Calculated properties

β1-potassium hexafluorouranate(IV), (10-10) surface, 22.7 Å thick / r²SCAN / largest spin moment on one atom 1.698 μB
MnSe$_2$O$_5$ in C2/c, monoclinic / r²SCAN / largest spin moment on one atom 4.387 μB
CrSCl in P3m1, sheet, 2 layers / rVV10 / largest spin moment on one atom 2.939 μB / magnetocrystalline anisotropy (positive for an easy axis) 0.020 meV/atom / magnetocrystalline anisotropy per area of the film (positive for an easy axis) 0.189 mJ/m² / orbital moment of the most magnetic element -0.018 μB
CuGeF6 in P-1 / r²SCAN / largest spin moment on one atom 0.819 μB
MnV$_2$ZrO$_6$ in R3, rhombohedral / r2SCAN+rVV10 / largest spin moment on one atom 4.255 μB
Cs$_2$SeCl$_6$ in Fm$\bar{3}$m, cubic, neutral Se$_{\mathrm{i}}$, 36-atom cell / DD-r2SCANH / largest spin moment on one atom 0.309 μB
InSnVBr$_6$ in P312, trigonal / DFT-LDA / largest spin moment on one atom 2.417 μB
Gd$_3$CuO$_6$ (110) surface in P$\bar{1}$, triclinic, 5.9 Å film / r²SCAN / largest spin moment on one atom 6.903 μB
TlCrF$_6$ in R$\bar{3}$, rhombohedral / DFT-LDA / largest spin moment on one atom 2.657 μB
UPO$_4$Cl (001) surface in Cmcm, orthorhombic, 7.0 Å film / GGA-PBEsol / largest spin moment on one atom 1.573 μB
Li2MgCoF6 in R3 / r²SCAN / largest spin moment on one atom 2.691 μB
wolframite-type NiMoO$_4$ / r2SCAN+rVV10 (remark: not the ground state) / largest spin moment on one atom 1.649 μB; vs observed: NiMoO4 (C2/m): ordered moment 1.62 μB (for Ni, 1.5 K, neutron powder diffraction)
Ag2MnCr2S6 in C2/m, (010) surface, 5.1 Å film / GGA-PBEsol / largest spin moment on one atom 2.895 μB
PbMn$_2$Cl$_6$ (11$\bar{2}$0) surface in P$\bar{3}$1m, trigonal, 9.7 Å film / HSE12s / largest spin moment on one atom 4.668 μB
Sn2TiO4 in P42/mbc, W substituting for Ti, 1 in 4 / MS0 / largest spin moment on one atom 0.026 μB
SrZn$_2$F$_6$ in C2/m, monoclinic, neutral V$_{\mathrm{Zn}}$, 36-atom cell / vdW-DF-C09 / largest spin moment on one atom 0.222 μB